GGA-PBE predicts that Hf2ZrTiN4 (Cm) (+0.8% biaxial strain in the (001) plane) has a cell parameter a of 10.61 Å, a unit cell dimension b of 3.206 Å, a unit-cell edge length c of 5.487 Å, a calculated density of 9.973 g/cm^3, an average nearest-neighbor distance of 2.225 Å and a min. Zr–1NN distance of 2.239 Å.
r²SCAN predicts that Ca2Sn2O5Te (I422) (at a pressure of 2 GPa) has a volume per atom of 15.4 Å^3/atom.
GGA-PBE gives MoWO5 (I4mm) a calculated density of 4.759 g/cm^3, an average nearest-neighbor distance of 1.877 Å, a cell parameter a of 5.253 Å, a unit-cell edge length c of 9.099 Å and an average nearest-neighbor distance at the 5-coordinate Mo site of 1.904 Å.
MACE-MPA-0 (machine-learned potential) predicts that Na2LiSbO4 (P-6m2) (-1% (0001) biaxial strain) has a volume per atom of 13.2 Å^3/atom.
GGA-PBEsol gives 6H-GeC (P63mc) (started as P63mc (form 1)) a speed of sound (longitudinal, polycrystalline) of 8.107 km/s, a transverse elastic wave velocity in the polycrystal of 5.075 km/s and a Debye characteristic temperature from elastic data of 729.2 K.
SevenNet-l3i5+D3(BJ) (machine-learned potential) gives MgZn3S4 (Pm) (Pm-ordered, unlike-pair fraction 42%) a volume per atom of 20.2 Å^3/atom.
GGA-PBEsol predicts that Al2InGaO6 (P-3m1) (cell parameters taken from Sc2InGaO6) has a m_e* of 0.21 mₑ.
r²SCAN gives zinc-blende AlAs (F-43m) a volume per atom of 22.9 Å^3/atom. Experiment gives it a volume of 22.67 Å³/atom (diffraction).
GGA-PBEsol gives ScInAlGaN4 (Imma) (-0.8% biaxial strain in the (010) plane) an E(ε) − E(0) of 2.111 meV atom⁻¹ and a ⟨σ_∥⟩ (tension positive) of -3.894 GPa.
GGA-PBE predicts that Ni2TlSe2 (I4/mmm) has a cell parameter a of 3.910 Å, a unit-cell edge length c of 13.50 Å, a calculated density of 7.723 g/cm^3 and an average nearest-neighbor distance of 2.585 Å. In the lab, it shows a = 3.87, c = 13.43 Å (ThCr2Si2-type tetragonal, 300 K, powder XRD).
PET-OMat-S+D3(BJ) (machine-learned potential) predicts that Mo2SSe2Te (Pm) (uniaxially strained by -3% along [010], zero transverse strain) has an E(ε) − E(0) of 10.27 meV atom⁻¹ and a uniaxial stress (+ tensile, − compressive) of -5.640 GPa.
WC gives ZrBeSi (P6_3/mmc) (+1.5% biaxial (10-10) strain at constant perpendicular cell length) an E(ε) − E(0) of 6.192 meV atom⁻¹ and a ⟨σ_∥⟩ (tension positive) of 4.909 GPa.
MACE-MPA-0 (machine-learned potential) predicts that ZnAg7 (Pmm2) has a lowest optical phonon frequency at Γ (imaginary shown as negative) of 38.50 cm⁻¹.
GGA-PBEsol gives SnSi2Ge3 (P3m1) (at a pressure of 3 GPa) a dilatation ΔV/V of -3.986 %.
MACE-MPA-0 (machine-learned potential) gives NbAu (P4/nmm) a bulk elastic modulus of 140 GPa.
HSE06@PBE predicts that an ultrathin sheet of AgBiCl4 (+4% uniaxial strain along the shortest lattice vector, other dimensions fixed) has a calculated E_gap of 2.94 eV.
r²SCAN predicts that NaTl-type LiZn has a formation energy per atom of -0.20 eV/atom.
GGA-PBE gives Nd2PdO4 (I4/mmm) (remark: doubtful) a density of states within about 0.2 eV of the Fermi energy of 0.484 states/eV per atom and a spin polarisation in the vicinity of the Fermi level of 36.05 %.
revPBE gives Pb2MoO5 (C2/m) (+2% axial strain in the [010] direction) a calculated E_gap of 2.91 eV. When unstrained Pb2MoO5 (C2/m) is measured, the band gap is 4.25 eV (single crystal, optical absorption edge).
LDA (VWN) predicts that CePd2Si2 (I4/mmm) has a density of states at the Fermi energy of 1.129 states/eV per atom and a largest on-site spin moment of 0.064 μ_B. Experimentally, it has an ordered moment of 0.62 μB (ThCr2Si2-type tetragonal, for Ce, neutron diffraction).
RPBE predicts that wurtzite ZnS (P6_3mc) (wurtzite input cell) (remark: doubtful: it includes the strain energy of another functional's geometry) has an E − E(P63mc, form 1) of 1.56 meV atom⁻¹.
DFT-LDA predicts that VMoS2Se2 (P-6m2) has a density of states within about 0.2 eV of the Fermi energy of 0.533 states/eV per atom, a largest on-site spin moment of 0.000 μ_B and a spin polarisation in the vicinity of the Fermi level of -4.74 %.
RPBE predicts that post-perovskite CaIrO3 has a magnetization M of 0.10 Bohr magnetons per atom. In experiments on it, the saturation moment per atom is 0.008 μB (polycrystal, 5 K, SQUID magnetometry).
HSE06@PBE predicts that BeHgZn2Te4 (Pmm2) (Pmm2 order with 29% unlike pairs) has a calculated E_gap of 1.77 eV.
GGA-PBEsol gives Ni2Ge (P6_3/mmc) (+2% axial strain in the [0001] direction) an avg. transverse strain ε_T of -0.426 %.
HSE06@PBE gives CsHgAs3O6 (R3) (+2% (0001) biaxial strain) a calculated lowest direct bandgap of 2.903 eV.
SevenNet-l3i5 (machine-learned potential) gives HfVN2 (Pmma) (Pmm2-ordered, unlike-pair fraction 67%) an energy relative to the P-6m2 ordering of 8.235 meV atom⁻¹.
GGA-PBEsol predicts that MnFeGe (P63/mmc) (-1% biaxial strain in the (0001) plane) has a volume per atom of 11.5 Å^3/atom.
DFT-LDA predicts that K3NaCrCl6 (R-3m) has a density of states within about 0.4 eV of the Fermi energy of 0.227 states/eV per atom, a spin polarisation in the vicinity of the Fermi level of 100 % and a largest on-site spin moment of 3.939 μ_B.
HSE predicts that Zn2SnS3 (P-3m1) has a calculated E_gap of 0.00 eV.
DFT-LDA predicts that ScGe2SbSe5 (P3m1) has a m_e* of 0.58 mₑ.
GGA-PBE predicts that YInSi2O7 (C2) (uniaxially strained by -3% along [001], zero transverse strain) has a m_e* of 0.48 mₑ.